When AgNaO (space group #139) is calculated with r2SCAN meta-GGA, the formation energy is -0.90 eV per atom.
When B3O6Sb (space group #5) is calculated with r2SCAN meta-GGA, the volume is 11.1 Å³ per atom.
We ran r2SCAN meta-GGA on Hf3O13Pb4Te (space group #160) and found that its volume is 14.6 Å³ per atom.
When B4Rh8Zn5 (120) (space group #65) (slab: large) is calculated with r2SCAN meta-GGA, the adsorption energy of H by r2SCAN is -0.78 eV, the adsorption energy of CO by r2SCAN is -2.364 eV and the adsorption energy of H less that of CO by r2SCAN is 1.58 eV.
When Dy2InTe (space group #123) is calculated with r2SCAN meta-GGA (remark: 4f moments left out), the largest atomic moment is 0.22 μB, the magnetisation is 0.00 T, the size of the spin polarisation at Fermi level is 0.00 % and the lead of parallel spins over the best other order is -11 meV per magnetic atom.
When Hf28N35PSc7 (space group #146) (NSP calculation) is calculated with r2SCAN meta-GGA, the formation energy is -1.87 eV per atom.
When Sc3TaO7 (space group Cmcm) is calculated with HSE06 hybrid DFT, the computed band gap is 5.09 eV.
We ran r2SCAN meta-GGA on GeO8Si3 (02-21) (space group #154) and found that its surface energy is 1.60 J/m².
When MnPt2Se6 (space group #12) is calculated with r2SCAN+rVV10, the density is 8.02 g/cm³, the energy above competing phases is 17 meV/atom, the cohesive energy is 4.05 eV/atom and the states at Fermi level is 0.18 per eV per atom.
We ran r2SCAN meta-GGA on AsNiO3 (space group #1) and found that its bulk modulus is 101 GPa.
We ran the study of doping limits (r2SCAN, against HSE06's band edges) on GeIn4S4 (space group #205) and found that its n-type doping limit below the conduction-band bottom is -0.39 eV.
We ran r2SCAN meta-GGA on sphalerite SeZn and found that its shear modulus is 31 GPa and its Young's modulus is 79 GPa. Measurements on it find a shear modulus of 29.1 GPa and a Young's modulus of 70 GPa (polycrystal, CVD).
When Cu4Ge4Sc3 (space group #71) is calculated with r2SCAN meta-GGA, the formation energy is -0.61 eV per atom.
When full-Heusler Fe2TaAl (space group Fm-3m) is calculated with r2SCAN meta-GGA, the shear modulus is 162 GPa and the Young's modulus is 397 GPa.
We ran r2SCAN meta-GGA on a C interstitial defect (C_i) in Ni7PtSi8 (space group #2) and found that its binding energy of one added C atom is -2.84 eV, its volume that one added C atom takes up is 8.3 Å³ and its change of the cell's net moment with one C atom added is 0.00 μB.
When C16Ta8Tm7V (space group #2) is calculated with r2SCAN meta-GGA, the formation energy is -0.69 eV per atom.
We ran HSE06 hybrid DFT on AsFeSe (space group #14) and found that its computed least direct gap is 1.78 eV and its computed band gap with spin-orbit coupling is 1.69 eV. Measurements on AsFeSe (P21/c) find a band gap of 0.6 eV (arsenopyrite type, ceramic, thermal gap, from data at 600-900 K, resistivity versus temperature).
We ran r2SCAN+rVV10 on F8PbSr3 (space group #139) and found that its density is 5.30 g/cm³, its energy above competing phases is 2 meV/atom and its cohesive energy is 5.19 eV/atom.
We ran HSE06 hybrid DFT on In2MnTe8Zn4 (space group #119) and found that its computed band gap is 1.47 eV.
When orthorhombic Mo3O12Y2 (space group #60) (temperature: 300, carriers: electrons, doping: 19) is calculated with AMSET in r2SCAN with spin-orbit coupling, the mobility of electrons at 300 K by AMSET is 5 cm²/(V s), the Seebeck coefficient with 10¹⁹ electrons per cm³ at 300 K by AMSET is -371 μV/K and the peak power factor with electrons at 300 K by AMSET is 5.5 μW/(cm K²).
When FO3PSr (space group #14) is calculated with HSE06 hybrid DFT, the computed band gap is 7.33 eV.
When BiSb3Te3S3 (space group Cm) is calculated with r2SCAN+rVV10, the exfoliation energy is 18.4 meV/Å², the depth of a free layer's highest filled level below the vacuum's is 5.449 eV, the net moment of a free layer is 0 μB per nm², the computed excess of a free layer's least direct gap over its band gap is 0.20 eV and the computed excess of a free layer's band gap over the crystal's is 0.69 eV.
We ran r2SCAN meta-GGA on CrReV2 (331) (space group #225) and found that its surface energy is 3.24 J/m².
We ran HSE06 hybrid DFT on B4 OZn (remark: or more) and found that its least vertical distance from the electrons' band to the next, near its edge, in HSE06 is 3 eV.